First-principles data

DFT-PBE gives beta-silicon nitride (pressurized to 8 GPa) a length of lattice vector a of 7.576 Å, a c-axis length of 2.896 Å, a theoretical density of 3.236 g cm⁻³, a nearest-neighbor distance averaged over all atoms of 1.727 Å, a shortest N–neighbor distance in the first coordination shell of 1.724 Å and a longest center-to-vertex distance in the N coordination polyhedron of 1.730 Å. Experimentally, Si3N4 (P63/m) at ambient pressure has a density of 3.2 g/cm³ (ceramic, hot-pressed, >95% Si3N4). Experimentally, Si3N4 (β, P63/m) at ambient pressure has a = 7.61, c = 2.92 Å.
r²SCAN+D3(BJ) predicts that trigonal PbGeP2 (P3m1, no. 156) ((0001) plane strained biaxially by -1.2%) has a length of lattice vector a of 3.755 Å, a c-axis length of 8.719 Å, a theoretical density of 5.331 g cm⁻³, a nearest-neighbor distance averaged over all atoms of 2.396 Å, a shortest P–neighbor distance in the first coordination shell of 2.288 Å and a longest center-to-vertex distance in the P coordination polyhedron of 2.387 Å.
DFT-PBE predicts that PdNiGeSi (Pmn21) has a length of lattice vector a of 3.477 Å, a lattice constant b of 5.535 Å, a c-axis length of 6.016 Å, a theoretical density of 7.626 g cm⁻³, a nearest-neighbor distance averaged over all atoms of 2.391 Å and a shortest Pd–neighbor distance in the first coordination shell of 2.349 Å.
DFT-r2SCAN predicts that Hf3Cu4Ge2 (P-62m) (+3.6% uniaxial strain along [11-20]) has a length of lattice vector a of 6.371 Å, a c-axis length of 3.908 Å, a theoretical density of 11.09 g cm⁻³, a nearest-neighbor distance averaged over all atoms of 2.520 Å, a shortest Hf–neighbor distance in the first coordination shell of 2.614 Å and a longest center-to-vertex distance in the Hf coordination polyhedron of 3.434 Å.
DFT-PBEsol predicts that wurtzite gallium arsenide (uniaxially strained by -0.75% along [0001]) has a length of lattice vector a of 4.016 Å, a c-axis length of 6.558 Å, a theoretical density of 5.244 g cm⁻³, a nearest-neighbor distance averaged over all atoms of 2.459 Å, a shortest As–neighbor distance in the first coordination shell of 2.459 Å and a longest center-to-vertex distance in the As coordination polyhedron of 2.461 Å. In experiments on unstrained GaAs (P63mc), a = 3.989, c = 6.564 Å (powder). In experiments on unstrained GaAs (zincblende, F-43m), the density is 5.316 g/cm³ (300 K).
rev-vdW-DF2 predicts that trigonal CrTaS2Se2 (P3m1, no. 156) ((0001) plane strained biaxially by +1.5%) has a length of lattice vector a of 3.314 Å, a c-axis length of 12.27 Å, a theoretical density of 6.476 g cm⁻³, a nearest-neighbor distance averaged over all atoms of 2.447 Å, a shortest Cr–neighbor distance in the first coordination shell of 2.349 Å and a longest center-to-vertex distance in the Cr coordination polyhedron of 2.473 Å.
DFT-PBEsol gives ScAlN2 (P4/mmm) a length of lattice vector a of 3.037 Å, a c-axis length of 4.315 Å, a theoretical density of 4.171 g cm⁻³, a nearest-neighbor distance averaged over all atoms of 2.147 Å, a shortest Sc–neighbor distance in the first coordination shell of 2.147 Å and a longest center-to-vertex distance in the Sc coordination polyhedron of 2.158 Å.
DFT-r2SCAN gives ε-ditungsten carbide a length of lattice vector a of 5.235 Å, a c-axis length of 4.748 Å, a theoretical density of 16.78 g cm⁻³, a nearest-neighbor distance averaged over all atoms of 2.103 Å, a shortest W–neighbor distance in the first coordination shell of 2.099 Å and a longest center-to-vertex distance in the W coordination polyhedron of 2.119 Å. Measurements on it find a = 5.185, c = 4.723 Å (ε-Fe2N type, powder, sintered at 1920 K, composition about WC0.43-0.45, neutron diffraction). Measurements on W2C (close-packed hexagonal, P63/mmc) find a density of 17.2 g/cm³.
DFT-PBEsol predicts that orthorhombic Mo2Re intermetallic (Fmmm, no. 69) ((001) plane strained biaxially by +1%) has a length of lattice vector a of 3.132 Å, a lattice constant b of 4.451 Å, a c-axis length of 13.10 Å, a theoretical density of 13.76 g cm⁻³, a nearest-neighbor distance averaged over all atoms of 2.679 Å and a shortest Mo–neighbor distance in the first coordination shell of 2.679 Å.
DFT-r2SCAN predicts that trigonal Ti2CrN3 (titanium chromium nitride) (P-3m1, no. 164) has a length of lattice vector a of 2.991 Å, a c-axis length of 7.242 Å, a theoretical density of 5.616 g cm⁻³, a nearest-neighbor distance averaged over all atoms of 2.094 Å, a shortest Ti–neighbor distance in the first coordination shell of 2.103 Å and a longest center-to-vertex distance in the Ti coordination polyhedron of 2.132 Å.
DFT (LDA) gives rhombohedral Nb3Mo3Co7 intermetallic (R3m, no. 160) (uniaxially strained by +1% along [0001]) a length of lattice vector a of 4.699 Å, a c-axis length of 25.47 Å, a theoretical density of 10.02 g cm⁻³, a nearest-neighbor distance averaged over all atoms of 2.450 Å, a shortest Mo–neighbor distance in the first coordination shell of 2.435 Å and a longest center-to-vertex distance in the Mo coordination polyhedron of 2.991 Å.
DFT-PBEsol gives tetragonal La2MnCoSi2 (lanthanum manganese cobalt silicide) (P-4m2, no. 115) (uniaxially strained by +2.4% along [110]) a length of lattice vector a of 4.106 Å, a c-axis length of 6.946 Å, a theoretical density of 6.351 g cm⁻³, a nearest-neighbor distance averaged over all atoms of 2.555 Å, a shortest Si–neighbor distance in the first coordination shell of 2.337 Å and a longest center-to-vertex distance in the Si coordination polyhedron of 2.337 Å.